First-principles data

HSE run on LiCu3O2 (space group Ibam) finished: computed direct gap Eg^dir = 2.01 eV, D_calc = 5.66 g/cm^3, energy above the convex hull of competing phases = 9 meV per atom
HSE run on CsAuS (space group Cmcm) finished: computed direct gap Eg^dir = 2.97 eV
r²SCAN+rVV10 run on Pb2Ge7Te9 (space group P31m) finished: computed direct gap Eg^dir = 0.97 eV
HSE run on Sc2O2ICl (space group Pmm2) finished: computed direct gap Eg^dir = 3.29 eV
HSE run on NaAsTe2 (space group C2/c) finished: computed direct gap Eg^dir = 1.28 eV, D_calc = 4.61 g/cm^3
HSE06+D3 run on YAgTe2 (space group P-421m) finished: computed direct gap Eg^dir = 1.43 eV, D_calc = 6.76 g/cm^3, energy above the convex hull of competing phases = -1 meV per atom [experiment: density 6.45 g/cm³ (tetragonal, AgGdTe2 type, X-ray)]
HSE06+D3 run on MgGeSb2I4 (space group P3m1) finished: computed direct gap Eg^dir = 1.35 eV, D_calc = 5.36 g/cm^3, energy above the convex hull of competing phases = 48 meV per atom
HSE run on KVMoO6 (space group P-1) finished: computed direct gap Eg^dir = 4.06 eV
GGA-PBEsol run on Sc2WO6 (space group P212121) finished: computed direct gap Eg^dir = 3.35 eV
HSE run on TiSb2O6 (space group P3) finished: computed direct gap Eg^dir = 2.78 eV
HSE run on LiWN2H3 (space group P-6m2) finished: computed direct gap Eg^dir = 2.76 eV
HSE run on Tl2SrO2 (space group R-3m) finished: computed direct gap Eg^dir = 2.67 eV, D_calc = 8.11 g/cm^3
HSE run on CsCu3O2 (space group P-3m1) finished: computed direct gap Eg^dir = 2.93 eV
r²SCAN run on rhombohedral perovskite CsGeI3 finished: computed direct gap Eg^dir = 1.13 eV [experiment: band gap 1.74 eV (300 K, band-edge photoluminescence peak)]
HSE run on double perovskite Ba2ScTaO6 (space group Fm-3m) finished: computed direct gap Eg^dir = 4.70 eV, D_calc = 7.13 g/cm^3, energy above the convex hull of competing phases = -88 meV per atom [experiment: band gap 4.66 eV (powder, diffuse reflectance)]
r²SCAN run on InBi2Cl (space group R3m) finished: computed direct gap Eg^dir = 0.10 eV